Calculated properties

Experiment gives AlF4Na (Cmcm) a volume of 11.84 Å³/atom (diffraction). Calculations on AlF4Na (space group C2/m) with r2SCAN yield an atomic volume of 13.8 Å3/atom.
With r²SCAN, we obtain for cubic BN, doped with 10^19.25 cm⁻³ Be, grown at 1700 °C with anion share 1 a log10 hole carrier concentration (cm-3) of 18.63 and a dopant supersaturation of -0.433 eV.
With r2SCAN, we obtain for Si: silicon with 1 As and 3 Si added, in charge state +2, structure 86823c an energy relative to the starting structure of -0.89 eV.
Calculations on InSe doped to 10^17.2 cm⁻³ with cadmium and grown at 570 °C with the anion chemical potential a fraction 1 of the way from the anion-poor to the anion-rich limit with HSE06 defect energies in mass action yield a dopant supersaturation of 0.193 eV.
With r²SCAN+rVV10, we obtain for the (2-1-11) surface of BaNiPoO6 (space group P312) (no spin) (remark: may be polar) a surface energy γ of 0.96 J/m2.
With r²SCAN+rVV10, we obtain for CsLaPt4 (space group P3m1) an atomic volume of 31.2 Å3/atom.
With r2SCAN, we obtain for NbPd8Ti (space group Amm2) an E_form of -0.47 eV/atom.
Calculations on O6Pb2ScTa (space group R3) with r2SCAN yield an atomic volume of 13.6 Å3/atom.
Calculations on Bi2CuMg2 (space group P-4m2) with a learned potential, which relaxed it where DFT didn't yield a MLIP equilibrium volume V0 of 23.68 Å3/atom, a MLFF formation energy at the MLFF-optimized geometry of -0.183 eV/atom and a ML-potential energy above competing phases at the potential's own optimised structure of 30 meV/atom.
With r2SCAN, we obtain for CuPt6S14 (space group P-1) an E_form of -0.35 eV/atom.
With r2SCAN, we obtain for the (111) surface plane of LuPd2Y (space group Fm-3m) a surface energy γ of 1.30 J/m2.
Calculations on delafossite AlCuO2 (space group R-3m) with HSE06 yield a calculated band gap Eg of 3.49 eV.
As measured, Ba2O7P2 (Pnma) has a density of 3.9 g/cm³ (orthorhombic, 293 K). With r2SCAN, we obtain for Ba2O7P2 (space group Pnma) a mass density of 4.10 g/cm³, an energy relative to the most stable decomposition products of -25 meV/atom and an E_coh of 5.81 eV/atom.
With HSE06, we obtain for the (111) surface of diamond strained by +1.1% and fully terminated with equal numbers of chlorine, fluorine and hydrogen atoms an ionization energy I of 6.76 eV and an electron affinity of 1.52 eV.
Calculations on O4PbU (space group Pbcm) with HSE06 yield a calculated band gap Eg of 3.14 eV.
With r2SCAN, we obtain for AuBaIn (space group Pnma) an atomic volume of 28.8 Å3/atom.